Crystal & Space group & Case & Theory & Result & experiment \\
\hline
Nd2 Re3 Si5 & P4/mnc, tetragonal & - & DFT (r2SCAN) & density 9.49 g/cm³; energy above competing phases -7 meV/atom; states at Fermi level 0.36 per eV per atom & - \\
Ba1 O2 Zn1 & P3_121, trigonal & - & r2SCAN+rVV10 & volume 17 Å³ per atom & volume = 16.84 Å³/atom (diffraction) \\
Ba1 Ge1 Ir2 Si1(001) surface & I4mm, tetragonal & another cut & DFT (r2SCAN) & surface energy 0.9 J/m² & - \\
CsCl-type LaZn(110) surface & - & - & DFT-PBE & work function 3.0 eV & - \\
Al2O3: α-Al2O3 with 1 O and 1 H added, in charge state −1, structure 527bf9 & - & - & PBEsol & energy from the start -0.23 eV & - \\
chalcopyrite BeSiAs2 & I-42d, tetragonal & - & DFT (r2SCAN) & formation energy -0.3 eV per atom & - \\
SrPtP & P213 & - & DFT (r2SCAN) & formation energy -1.3 eV per atom & - \\
Pb2MoO5 & C2/m & - & hybrid DFT (HSE06) & calculated band gap 3.8 eV & band gap = 4.25 eV (single crystal, optical absorption edge) \\